Simulation summary

Mg2MnFeO6 [P4/mmm] was studied in LDA (remark: doubtful: it includes the strain energy of another functional's geometry), where its E_f equals -1.98 eV atom⁻¹.
the Gd-Os-Pb compound GdOs3Pb2 [P6/mmm, No. 191] (at 3 GPa) was studied in PBEsol, where its theoretical VBM–CBM gap equals 0.00 eV.
Within PBE, titanium chromium zinc carbide (Ti3CrZn2C) [Fd-3m, No. 227] is found to have an E_f of -0.25 eV atom⁻¹.
cadmoselite (cadmium(II) selenide) (Cmc2₁ starting structure) was studied in PBE, where its atomic volume equals 29.6 Å3/atom. Measurements on it find a volume of 28.05 Å³/atom (diffraction).
strontium ruthenium arsenide (SrRu2As2) [I4/mmm, No. 139] was studied in PBEsol, where its atomic volume equals 19.0 Å3/atom.
Within PBEsol, copper gallium aluminum oxide (Cu2GaAlO4) [P-3m1, No. 164] is found to have a lowest zone-center optical phonon frequency (negative if imaginary) of 60.94 cm^-1 and an orientationally averaged electronic relative permittivity εr,∞ of 5.787.
SnSSe [P-3m1, No. 164] (+1.5% isotropic strain within the (0001) plane) was studied in GW (G₀W₀@PBE), where its theoretical smallest direct gap equals 1.450 eV.
Within WC, the W-Co-Ni compound W2CoNi [P4/mmm, No. 123] (remark: not the ground state; doubtful: it includes the strain energy of another functional's geometry) is found to have an E_f of 0.22 eV atom⁻¹.
A two-dimensional structure of PbGeO2 was studied in r²SCAN, where its conduction band minimum below the vacuum level equals 2.08 eV.
BaPtGe [P-6m2] was studied in PBE (remark: doubtful), where its ⟨vF⟩ equals 3.503 10⁵ m/s.
ordered Cd0.5Zn0.5S [Ima2, No. 46] (-4.5% isotropic strain within the (100) plane) was studied in PBE, where its atomic volume equals 21.9 Å3/atom.
ordered Sn0.25Si0.75O2 [C2/m, No. 12] (uniaxial strain ∥ [010]: -2%) was studied in HSE06@PBE, where its theoretical VBM–CBM gap equals 5.27 eV.
A two-dimensional structure of Sn2Ge2S4TeSe3 (under an in-plane biaxial strain of +0.8%) was studied in PBEsol (remark: doubtful), where its work function φ equals 5.71 eV.
B3 hafnium(III) nitride was studied in PBEsol, where its N(E) within ~0.2 eV of EF equals 0.320 states/eV per atom and its ⟨vF⟩ equals 7.443 10⁵ m/s.
In2GaAlN4 [Cm] (+2% uniaxial strain along [100], other dimensions held) was studied in PBE, where its strain-induced change in total energy equals 3.994 meV/atom and its axial stress under uniaxial loading (tensile positive) equals 4.871 GPa.
Within SevenNet-l3i5 (machine-learned potential), MgCdZn2O4 [P3m1] (+2.25% biaxial strain in the (11-20) plane) is found to have an atomic volume of 13.7 Å3/atom.
Hf2SiGe [Pmmm] was studied in r²SCAN, where its atomic volume equals 18.3 Å3/atom.
Within PBEsol, HfCo6Ge4Si2 [P-6m2] (+1% biaxial strain in the (11-20) plane) is found to have an atomic volume of 12.5 Å3/atom.
Within r2SCAN+rVV10, Cd4S2SeTe [P3m1, No. 156] (applied [0001]–[1-100] shear of +3.6%) is found to have a theoretical smallest direct gap of 0.311 eV.
SrRh2P2 [I4/mmm] was studied in PBE, where its atomic volume equals 18.7 Å3/atom.
MoSi3C4 [P3m1, No. 156] (applied [11-20]–[1-100] shear of +6.75%) was studied in r²SCAN, where its N(E) within ~0.2 eV of EF equals 0.281 states/eV per atom, its strain-induced change in total energy equals 21.48 meV/atom and its stress in shear equals 9.364 GPa.
Within PET-OMat-S (machine-learned potential), lithium lanthanum cadmium antimonide (LiLaCdSb2) [Pmmm, No. 47] is found to have an E_f of -0.58 eV atom⁻¹.
zinc germanide (Zn2Ge) [Fm-3m, No. 225] was studied in PET-OMat-S (machine-learned potential), where its stiffness matrix element C11 equals 39.45 GPa, its stiffness matrix element C12 equals 51.69 GPa and its stiffness matrix element C44 equals -11.96 GPa.
C40 VSi2 [P6422] was studied in PBE, where its atomic volume equals 12.8 Å3/atom. In experiments on it, the volume is 12.82 Å³/atom (diffraction).